First-principles data

crystal & space group & system & experiment & method & remark & result \\
\hline
rhombohedral thallium yttrium telluride TlYTe₂ & #166 & - & - & PET-OMAD-S (machine-learned potential) & - & incompressibility 35 GPa \\
rhombohedral intermetallic RuAl & #166 & - & RuAl (Pm-3m): volume = 13.39 Å³/atom (diffraction) & PET-OMAD-S (machine-learned potential) & - & V/N 13.2 Å3/atom \\
rhombohedral gallium aluminum nitride GaAlN₂ & #160 & -0.8% biaxial strain in the (0001) plane & - & DFT-PBEsol & - & incompressibility 206 GPa \\
MAX-phase Ti₂AlN & - & +2.4% biaxial strain in the (0001) plane, other dimensions held & unstrained Ti2AlN (MAX phase, P63/mmc): resistivity = 25 μΩ cm (300 K, residual resistivity ratio 8.5) & DFT-PBEsol & - & resistivity ρ at 300 K 21.5 micro-ohm cm \\
HfTiCN & P3m1 & - & - & DFT-PBEsol & - & incompressibility 235 GPa \\
hcp Cd & - & at 4 GPa & Cd (P63/mmc) at ambient pressure: band gap = 0 eV (a metal, no gap) & DFT (LDA) & - & calculated band gap 0.00 eV \\
wurtzite ZnO & P63mc & -1% biaxial strain in the (0001) plane & unstrained ZnO (P63mc): volume = 11.90 Å³/atom (298 K, diffraction) & DFT-r2SCAN & - & V/N 11.8 Å3/atom \\
hexagonal intermetallic TiRhAl₂ & #187 & - & - & PET-MAD-S 1.6 (machine-learned potential) & without LO-TO splitting & highest Γ-point phonon frequency 350 cm⁻¹ \\
Al & Fm-3m & +0.8% biaxial strain in the (111) plane & - & SevenNet-l3i5 (machine-learned potential) & - & strain energy 0.458 meV/atom; direction-averaged in-plane stress σ_ip (positive for tension) 0.540 GPa \\
monoclinic GaAl₂P₂N & #8 & - & - & PET-OMat-S (machine-learned potential) & - & minimum optical phonon frequency ω_min at the Γ point (imaginary modes negative) 125.2 cm⁻¹; mean κ_lat (T = 300 K) 29.27 W m-1 K-1; isotopically pure lattice thermal conductivity κ_pure at 300 K, averaged over x, y and z 29.92 W m-1 K-1 \\
trigonal intermetallic TiAgAl₂ & #156 & - & - & DFT-r2SCAN & - & calculated band gap 0.00 eV \\
rhombohedral Al₄C₃ & #166 & +1% biaxial strain in the (0001) plane, other dimensions held & Al4C3 (R-3m): highest zone-centre phonon = 864 cm⁻¹ (the highest of six Raman-active modes, at room temperature, by Raman spectroscopy, on a powder) & DFT-PBEsol & without LO-TO splitting & highest Γ-point phonon frequency 855 cm⁻¹ \\
α-Ti & - & +0.8% biaxial strain in the (0001) plane & - & AM05 & - & basal-plane ρλ 11.99 10⁻¹⁶ Ω m²; ρλ product along [001] 10.14 10⁻¹⁶ Ω m²; strain energy 1.194 meV/atom; direction-averaged in-plane stress σ_ip (positive for tension) 1.565 GPa \\
SbAl & I41/amd & - & SbAl (sphalerite, F-43m): density = 4.218 g/cm³ & DFT-PBEsol & - & ρ 5.530 g/cm³; nearest-neighbor distance averaged over all atoms 2.877 Å; unit-cell parameter a 4.068 Å; unit-cell parameter c 10.79 Å; average nearest-neighbor distance at the 12-coordinate Sb site 3.212 Å \\
calcite CaCO₃ & - & - & volume = 12.26 Å³/atom (diffraction) & rSCAN & - & V/N 12.2 Å3/atom \\
full-Heusler LiIrGa₂ & - & - & band gap = 0 eV (a metal, no gap) & DFT-r2SCAN & - & calculated band gap 0.00 eV \\